Experiment gives InAs (F-43m) a volume of 27.79 Å³/atom (diffraction). With PBE+D3, we obtain for 2H-InAs a volume of 28.7 Å³ per atom.